{"formula": "Mg2Ir4InGe3", "sg": "P-4m2", "xc": "PET-OMat-S (machine-learned potential)", "Hill-averaged shear modulus GH [GPa]": 20.62, "polycrystalline Young's modulus (Hill) [GPa]": 58.84, "C11 [GPa]": 136.9, "C12 [GPa]": 127.2, "C13 [GPa]": 117.3, "C33 [GPa]": 230.9}
{"formula": "AsGaN3Sc3", "sg": "P3m1, #156", "xc": "PET-MAD-S 1.6 (machine-learned potential)", "Hill-averaged shear modulus GH [GPa]": 8.88, "polycrystalline Young's modulus (Hill) [GPa]": 25.93, "C11 [GPa]": 139.6, "C12 [GPa]": 81.78, "C13 [GPa]": 97.62, "C33 [GPa]": 153.2}
{"formula": "BrC5Cl3OS", "sg": "P21/c, #14", "xc": "SevenNet-l3i5+D3(BJ) (machine-learned potential)", "Hill-averaged shear modulus GH [GPa]": 3.15, "polycrystalline Young's modulus (Hill) [GPa]": 8.08, "Voigt-Reuss-Hill Poisson ratio ν_VRH": 0.283}
{"formula": "OTi2Zr2", "sg": "P4/mmm, #123", "case": "fixed Hf2Zr2O cell", "xc": "SevenNet-0 (machine-learned potential)", "Hill-averaged shear modulus GH [GPa]": 27.24, "polycrystalline Young's modulus (Hill) [GPa]": 71.94, "C11 [GPa]": 187.0, "C12 [GPa]": 76.67, "C13 [GPa]": 67.06, "C33 [GPa]": 47.94}
{"formula": "BaLuCuCoO5", "sg": "P4mm", "xc": "MACE-MPA-0 (machine-learned potential)", "Hill-averaged shear modulus GH [GPa]": 49.60, "polycrystalline Young's modulus (Hill) [GPa]": 128.3, "C11 [GPa]": 220.5, "C12 [GPa]": 129.8, "C13 [GPa]": 61.77, "C33 [GPa]": 101.2}
{"formula": "RhIn3", "sg": "Cmcm", "xc": "MACE-MPA-0 (machine-learned potential)", "Hill-averaged shear modulus GH [GPa]": 27.81, "polycrystalline Young's modulus (Hill) [GPa]": 74.11, "energy relative to the P42/mnm phase [meV/atom]": 35.33, "Voigt-Reuss-Hill Poisson ratio ν_VRH": 0.332, "aggregate compressional wave velocity VP [km s⁻¹]": 3.549, "aggregate shear-wave velocity VS [km s⁻¹]": 1.778}
{"formula": "InGa3As2Sb2", "sg": "Pmm2", "xc": "PET-OMat-S (machine-learned potential)", "Hill-averaged shear modulus GH [GPa]": 28.50, "polycrystalline Young's modulus (Hill) [GPa]": 71.26, "Voigt-Reuss-Hill Poisson ratio ν_VRH": 0.250, "Vickers hardness (empirical model) [GPa]": 4.304, "aggregate compressional wave velocity VP [km s⁻¹]": 4.035, "aggregate shear-wave velocity VS [km s⁻¹]": 2.329}
{"formula": "MoTa2Ti", "sg": "Fm-3m, #225", "xc": "EAM (force field)", "Hill-averaged shear modulus GH [GPa]": 63.80, "polycrystalline Young's modulus (Hill) [GPa]": 170.4, "energy relative to the Immm phase [meV/atom]": 13.01, "Voigt-Reuss-Hill Poisson ratio ν_VRH": 0.336, "aggregate compressional wave velocity VP [km s⁻¹]": 4.619, "aggregate shear-wave velocity VS [km s⁻¹]": 2.297}
{"formula": "Ga2Ni", "sg": "P4/mmm, #123", "xc": "MACE-MPA-0 (machine-learned potential)", "Hill-averaged shear modulus GH [GPa]": 40.73, "polycrystalline Young's modulus (Hill) [GPa]": 106.9, "C11 [GPa]": 178.2, "C12 [GPa]": 25.02, "C13 [GPa]": 64.83, "C33 [GPa]": 196.5}
{"formula": "antimony trichloride", "sg": "P-31m, #162", "xc": "r2SCAN+rVV10", "Hill-averaged shear modulus GH [GPa]": 5.38, "polycrystalline Young's modulus (Hill) [GPa]": 14.03, "C11 [GPa]": 27.37, "C12 [GPa]": 14.46, "C13 [GPa]": 3.39}
{"formula": "Ag3Al6Cu", "sg": "P3m1, #156", "xc": "MACE-MPA-0 (machine-learned potential)", "Hill-averaged shear modulus GH [GPa]": 12.28, "polycrystalline Young's modulus (Hill) [GPa]": 34.93, "C11 [GPa]": 107.9, "C12 [GPa]": 72.80, "C13 [GPa]": 54.14, "C33 [GPa]": 102.4}
{"formula": "ClHgI", "sg": "P21/m, #11", "xc": "rev-vdW-DF2", "Hill-averaged shear modulus GH [GPa]": 5.22, "polycrystalline Young's modulus (Hill) [GPa]": 13.49, "Voigt-Reuss-Hill Poisson ratio ν_VRH": 0.293}
{"formula": "yttrium(III) selenide", "sg": "P-3m1, #164", "xc": "LDA+SOC", "Hill-averaged shear modulus GH [GPa]": 16.20, "polycrystalline Young's modulus (Hill) [GPa]": 44.86, "C11 [GPa]": 83.74, "C12 [GPa]": 59.56, "C13 [GPa]": 56.21}
{"formula": "Bi2NiRuZr2", "sg": "I-42d, #122", "xc": "PBEsol", "Hill-averaged shear modulus GH [GPa]": 59.91, "polycrystalline Young's modulus (Hill) [GPa]": 155.8, "C11 [GPa]": 223.1, "C12 [GPa]": 83.59, "C13 [GPa]": 83.43}
{"formula": "EuI2", "sg": "Pnma", "xc": "PBEsol", "Hill-averaged shear modulus GH [GPa]": 9.69, "polycrystalline Young's modulus (Hill) [GPa]": 24.68, "maximum site-projected spin moment [μB]": 6.896, "Voigt-Reuss-Hill Poisson ratio ν_VRH": 0.274, "aggregate compressional wave velocity VP [km s⁻¹]": 2.330, "aggregate shear-wave velocity VS [km s⁻¹]": 1.301}
{"formula": "KPZn", "sg": "P-6m2, #187", "xc": "optB88-vdW", "Hill-averaged shear modulus GH [GPa]": 31.20, "polycrystalline Young's modulus (Hill) [GPa]": 76.80, "C11 [GPa]": 126.2, "C12 [GPa]": 40.72, "C13 [GPa]": 14.89}
{"formula": "Sc4In3Ge", "sg": "Pmm2", "xc": "MACE-MPA-0 (machine-learned potential)", "Hill-averaged shear modulus GH [GPa]": 24.92, "polycrystalline Young's modulus (Hill) [GPa]": 66.20, "Voigt-Reuss-Hill Poisson ratio ν_VRH": 0.328, "aggregate compressional wave velocity VP [km s⁻¹]": 4.254, "aggregate shear-wave velocity VS [km s⁻¹]": 2.151, "Debye temperature ΘD from the average sound velocity [K]": 252.4}
{"formula": "W2Co8NiGa", "sg": "P3m1", "xc": "MACE-MPA-0 (machine-learned potential)", "Hill-averaged shear modulus GH [GPa]": 74.22, "polycrystalline Young's modulus (Hill) [GPa]": 199.4, "C11 [GPa]": 331.7, "C12 [GPa]": 163.7, "C13 [GPa]": 146.8, "C33 [GPa]": 330.4}
{"formula": "In2Ni6SbSn", "sg": "P-6m2, #187", "xc": "PET-OMat-S (machine-learned potential)", "Hill-averaged shear modulus GH [GPa]": 46.27, "polycrystalline Young's modulus (Hill) [GPa]": 123.2, "C11 [GPa]": 198.5, "C12 [GPa]": 130.4, "C13 [GPa]": 57.80, "C33 [GPa]": 215.9}
{"formula": "N2Na2Si", "sg": "C2/m, #12", "xc": "PBEsol", "Hill-averaged shear modulus GH [GPa]": 13.30, "polycrystalline Young's modulus (Hill) [GPa]": 36.03, "Voigt-Reuss-Hill Poisson ratio ν_VRH": 0.355, "aggregate compressional wave velocity VP [km s⁻¹]": 5.178, "aggregate shear-wave velocity VS [km s⁻¹]": 2.456, "Debye temperature ΘD from the average sound velocity [K]": 330.8}
{"formula": "GeSi4C4Sn", "sg": "Cm", "xc": "PET-MAD-S 1.6 (machine-learned potential)", "Hill-averaged shear modulus GH [GPa]": 119.0, "polycrystalline Young's modulus (Hill) [GPa]": 286.9, "Voigt-Reuss-Hill Poisson ratio ν_VRH": 0.206, "Vickers hardness (empirical model) [GPa]": 17.96, "aggregate compressional wave velocity VP [km s⁻¹]": 8.440, "aggregate shear-wave velocity VS [km s⁻¹]": 5.138}
{"formula": "RbLiWO4", "sg": "P63", "xc": "r2SCAN", "remark": "doubtful: the cell is unstable against strain in DFT", "Hill-averaged shear modulus GH [GPa]": 9.47, "polycrystalline Young's modulus (Hill) [GPa]": 25.43, "C11 [GPa]": 39.87, "C12 [GPa]": 18.72, "C13 [GPa]": 17.04, "C33 [GPa]": 59.37}
{"formula": "Fe2LaSi", "sg": "P63/mmc, #194", "xc": "PET-OMat-S (machine-learned potential)", "Hill-averaged shear modulus GH [GPa]": 37.87, "polycrystalline Young's modulus (Hill) [GPa]": 100.1, "C11 [GPa]": 198.9, "C12 [GPa]": 79.10, "C13 [GPa]": 41.79, "C33 [GPa]": 141.7}
{"formula": "AlCo2Cu", "sg": "P4/mmm, #123", "xc": "PET-OMat-S (machine-learned potential)", "Hill-averaged shear modulus GH [GPa]": 73.32, "polycrystalline Young's modulus (Hill) [GPa]": 192.4, "C11 [GPa]": 323.5, "C12 [GPa]": 41.44, "C13 [GPa]": 154.8, "C33 [GPa]": 189.8}
{"formula": "AsCuTe", "sg": "Pbcn, #60", "xc": "PET-OMat-S (machine-learned potential)", "Hill-averaged shear modulus GH [GPa]": 20.03, "polycrystalline Young's modulus (Hill) [GPa]": 53.44, "Voigt-Reuss-Hill Poisson ratio ν_VRH": 0.334, "aggregate compressional wave velocity VP [km s⁻¹]": 3.721, "aggregate shear-wave velocity VS [km s⁻¹]": 1.857, "Debye temperature ΘD from the average sound velocity [K]": 211.1}
{"formula": "Br4Na2Zn", "sg": "Cmmm, #65", "xc": "PET-OMat-S (machine-learned potential)", "Hill-averaged shear modulus GH [GPa]": 9.07, "polycrystalline Young's modulus (Hill) [GPa]": 22.70, "Voigt-Reuss-Hill Poisson ratio ν_VRH": 0.251, "aggregate compressional wave velocity VP [km s⁻¹]": 2.806, "aggregate shear-wave velocity VS [km s⁻¹]": 1.617, "Debye temperature ΘD from the average sound velocity [K]": 173.0}
{"formula": "Hg3Se2Te", "sg": "P31m, #157", "xc": "Stillinger-Weber (force field)", "Hill-averaged shear modulus GH [GPa]": 16.83, "polycrystalline Young's modulus (Hill) [GPa]": 45.19, "C11 [GPa]": 71.10, "C12 [GPa]": 37.79, "C13 [GPa]": 34.38, "C33 [GPa]": 75.75}
{"formula": "LuInSe2", "sg": "R-3m", "xc": "SevenNet-0 (machine-learned potential)", "Hill-averaged shear modulus GH [GPa]": 22.12, "polycrystalline Young's modulus (Hill) [GPa]": 56.63, "C11 [GPa]": 74.78, "C12 [GPa]": 22.37, "C13 [GPa]": 28.45, "C33 [GPa]": 78.96}
{"formula": "HfO2", "sg": "Fm-3m", "case": "on the lattice of NpO2", "xc": "r2SCAN", "Hill-averaged shear modulus GH [GPa]": 48.73, "polycrystalline Young's modulus (Hill) [GPa]": 124.9, "C11 [GPa]": 343.8, "C12 [GPa]": -28.71, "C44 [GPa]": 10.41, "experiment": "unstrained HfO2 (P21/c): shear modulus = 109.2 GPa (powder, sonic resonance at room temperature); unstrained HfO2 (phase not stated): Young's modulus = 220 GPa"}
{"formula": "Hg3Se2Te2Zn", "sg": "R3m, #160", "xc": "PET-OMat-S (machine-learned potential)", "Hill-averaged shear modulus GH [GPa]": 14.67, "polycrystalline Young's modulus (Hill) [GPa]": 39.08, "C11 [GPa]": 62.37, "C12 [GPa]": 28.15, "C13 [GPa]": 24.66, "C33 [GPa]": 69.02}
{"formula": "BeAg2GeTe4", "sg": "Ama2", "xc": "PET-MAD-S 1.6 (machine-learned potential)", "Hill-averaged shear modulus GH [GPa]": 15.78, "polycrystalline Young's modulus (Hill) [GPa]": 42.20, "Voigt-Reuss-Hill Poisson ratio ν_VRH": 0.337, "aggregate compressional wave velocity VP [km s⁻¹]": 3.341, "aggregate shear-wave velocity VS [km s⁻¹]": 1.655, "Debye temperature ΘD from the average sound velocity [K]": 179.8}
{"formula": "CdHg3STe3", "sg": "Amm2, #38", "case": "fixed MgHg3STe3 cell", "xc": "r2SCAN", "Hill-averaged shear modulus GH [GPa]": 12.28, "polycrystalline Young's modulus (Hill) [GPa]": 33.81, "Voigt-Reuss-Hill Poisson ratio ν_VRH": 0.377, "aggregate compressional wave velocity VP [km s⁻¹]": 2.940, "aggregate shear-wave velocity VS [km s⁻¹]": 1.307, "Debye temperature ΘD from the average sound velocity [K]": 137.5}